First-principles data

| Formula | Symmetry | System | Method | Heat of formation [eV/atom] | experiment |
|---|---|---|---|---|---|
| Ca3CCl | P3m1, #156 | - | DFT (r2SCAN) | -0.63 | - |
| TiBeGe | P6_3/mmc, #194 | - | DFT (r2SCAN) | -0.46 | - |
| HgZnGeSe4 | P-42c, #112 | - | r²SCAN+rVV10 | -0.40 | - |
| thallium(I) chlorate | R3m, #160 | non-spin-polarized | r²SCAN+rVV10 | -0.39 | TlClO3 (phase not stated): formation enthalpy = -134 kJ/mol (298 K) |
| Hg3In2Se6 | C2, #5 | - | optB86b-vdW | -0.30 | - |
| Rb2CrSe2 | Ibam, #72 | - | r²SCAN+rVV10 | -1.06 | - |
| GaHf2GeTe2 | P-4m2, #115 | - | DFT (r2SCAN) | -0.70 | - |
| LaBi3S6 | Pmn21 | - | r²SCAN+rVV10 | -0.96 | - |
| ZnGa2TiN4 | P3m1 | - | DFT (r2SCAN) | -0.81 | - |
| SnSbTe2Cl | R3m, #160 | - | r²SCAN+rVV10 | -0.45 | - |
| Rb2Ba2PI3 | R-3m, #166 | - | r²SCAN+rVV10 | -1.70 | - |
| RbPtTe | P6_3/mmc, #194 | - | DFT (r2SCAN) | -0.66 | - |
| Ca5Hg3O4Br8 | Pm, #6 | - | r²SCAN+rVV10 | -1.90 | - |
| Tc2Al3 | P-3m1 | - | DFT (r2SCAN) | -0.18 | - |
| MnCl3 | Cc | - | r²SCAN+U | -1.21 | - |
| NaLaCdAs2 | Cmc2_1, #36 | - | r²SCAN+rVV10 | -0.99 | - |
| NaTiO(PO4) | Cc, #9 | - | r²SCAN+rVV10 | -2.85 | - |
| LiAlO2 | I-42d | - | hybrid DFT (HSE06) | -2.81 | LiAlO2 (P41212): formation enthalpy = -1190 kJ/mol, or -3.08 eV/atom (298 K, Kubaschewski's thermochemical tables) |
| SnP | P2/m | - | r²SCAN+rVV10 | -0.05 | - |
| perovskite NaMoO3 | - | - | DFT (r2SCAN) | -2.19 | - |
| Ca4GeS5 | I4/mmm, #139 | - | hybrid DFT (HSE06) | -1.87 | - |
| GeNCl | Pca2_1, #29 | - | r²SCAN+D4 | -0.61 | - |
| Bi2Po2S | R-3m, #166 | - | r²SCAN+rVV10 | -0.27 | - |
| Li2TiCl6 | P-31m, #162 | - | DFT (r2SCAN) | -1.89 | - |